Ti2NbVO8 (space group Immm, no. 71), biaxially strained by -1.6% in the (010) plane by PBE+rVV10L → magnetization M 0.17 Bohr magnetons per atom
hexagonal WC (space group P-6m2), -1% biaxial strain in the (0001) plane by GGA-PBE (remark: without LO-TO splitting) → highest Γ-point phonon frequency 615 cm^-1
CsCu4Se3 (space group P4/mmm) by DFT-LDA → density of states at the Fermi level 0.372 states/eV per atom
LiCaAlF6 (space group P-31c, no. 163), biaxially strained by -0.75% in the (0001) plane by HSE06@PBE → theoretical E_g (direct) 10.26 eV [experimental value: unstrained LiCaAlF6 (Li2ZrF6 type, P-31c): band gap 12.65 eV]
ScYTa2O8 (space group C2, no. 5) by GGA-PBE (remark: without LO-TO splitting) → highest Γ-point phonon frequency 789 cm^-1
β-GaN by PBE+D3(BJ) → E_f -0.59 eV atom⁻¹ [experimental value: GaN (P63mc): formation enthalpy -160 kJ/mol (298 K, thermochemical tables)]
RuPtCo4Si6 (space group I-42m) by DFT-LDA → D(E) averaged from about 0.4 eV below to about 0.4 eV above E_F 0.648 states/eV per atom
NbZr2GeO8 (space group Pmm2) by SevenNet-0 (machine-learned potential) → mean atomic volume 11.6 Å³ per atom
GeS (space group F-43m) by r²SCAN → energy relative to the rock-salt phase 310.0 meV atom⁻¹
TiMoAl6 (space group P4/mmm, no. 123) by GGA-PBE → mean atomic volume 15.4 Å³ per atom
YTaIBr7 (space group P1, no. 1) by SevenNet-l3i5+D3(BJ) (machine-learned potential) → E_f -1.43 eV atom⁻¹
antiperovskite Sc3BIn by DFT-LDA → incompressibility 87 GPa
Al6PN5 (space group P31m) by GGA-PBEsol → m_e* 0.29 m0
rutile HfO2, under uniaxial strain of +2.4% in the [100] direction by HSEsol → theoretical bandgap 5.49 eV [experimental value: unstrained HfO2 (phase not stated): band gap 5.68 eV]
ordered Si1.5Ge0.5C (space group Cm, no. 8) by r²SCAN → D(E) averaged from about 0.4 eV below to about 0.4 eV above E_F 0.143 states/eV per atom
ordered Hg0.5Zn0.5S0.75Te0.25 (space group P3m1, no. 156), shear strain of +4.5% between the [1-100] and [0001] directions by Stillinger-Weber (force field) → total energy per atom referenced to zero strain 3.184 meV atom⁻¹, stress in shear 0.911 GPa
ordered AlP0.75As0.25 (space group Amm2, no. 38), under uniaxial strain of +1.2% in the [010] direction by r²SCAN → static dielectric constant 9.7
Ca2SbTaO6 (space group P4/mmm, no. 123) by MACE-MPA-0 (machine-learned potential) → wavenumber of the lowest-lying optical phonon at the Brillouin zone centre (negative if imaginary) -173.3 cm^-1
27R-SiC by GGA-PBE → E_f -0.27 eV atom⁻¹ [experimental value: SiC (cubic, beta, F-43m): formation enthalpy -65.3 kJ/mol (298.15 K)]
Ga2AlAs3 (space group P-4m2, no. 115), biaxially strained by +1.5% in the (110) plane by GGA-PBEsol → hole conductivity effective mass (directional harmonic mean) 0.100 m0, total energy per atom referenced to zero strain 3.386 meV atom⁻¹, average in-plane normal stress (+ tensile, − compressive) 1.580 GPa
HfVCSi (space group R3m, no. 160) by GGA-PBEsol → D_calc 8.435 g/cc, mean NN distance 2.230 Å, unit cell dimension a 3.079 Å, lattice parameter c 19.38 Å, mean distance between the vanadium site and the 3 closest atoms 2.051 Å
ordered GeSe0.5Te0.5 (space group Cm, no. 8), shear strain of +3.6% between the [100] and [010] directions by SevenNet-l3i5 (machine-learned potential) (remark: doubtful: a label or description may not fit the structure that was computed) → total energy per atom referenced to zero strain 0.803 meV atom⁻¹, stress in shear 0.290 GPa
CsBiNb2O7 (space group P4/mmm) by MACE-MPA-0 (machine-learned potential) → mean atomic volume 16.3 Å³ per atom
YScO3 (space group P6_3/mmc, no. 194) by r²SCAN → mean atomic volume 13.6 Å³ per atom
TiW (space group Cmmm, no. 65), biaxially strained by +2% in the (001) plane by r²SCAN → wavenumber of the lowest-lying optical phonon at the Brillouin zone centre (negative if imaginary) 147.0 cm^-1
tetra-auricupride (AuCu), biaxially strained by -0.5% in the (001) plane by GGA-PBEsol → D(E) averaged from about 0.2 eV below to about 0.2 eV above E_F 0.274 states/eV per atom, average in-plane normal stress (+ tensile, − compressive) -0.856 GPa
InAlO3 (space group R3c, no. 161), biaxially strained by +0.5% in the (0001) plane by SevenNet-l3i5 (machine-learned potential) → total energy per atom referenced to zero strain 0.710 meV atom⁻¹, average in-plane normal stress (+ tensile, − compressive) 2.136 GPa
MoWCO (space group P3m1, no. 156), keeping the TaWCO lattice by GGA-PBEsol → D(E) averaged from about 0.2 eV below to about 0.2 eV above E_F 0.406 states/eV per atom, average v_F 2.767 10⁵ m/s
ordered PtSi0.25Ge0.75 (space group Pm, no. 6) by MACE-MPA-0 (machine-learned potential) → E_f -0.53 eV atom⁻¹
FeCoNi (space group I4mm, no. 107) by SCAN (remark: doubtful: it includes the strain energy of another functional's geometry) → E_f -0.06 eV atom⁻¹
B11 TiAg, biaxially strained by +0.8% in the (110) plane by EAM (force field) → mean atomic volume 17.8 Å³ per atom [experimental value: unstrained TiAg (P4/mmm): volume 17.17 Å³/atom (diffraction)]
HfMo2N3 (space group P-6m2, no. 187), (0001)-plane biaxial strain: +2.4%, cell clamped out of plane by PET-MAD-S 1.6 (machine-learned potential) → total energy per atom referenced to zero strain 21.77 meV atom⁻¹, average in-plane normal stress (+ tensile, − compressive) 13.07 GPa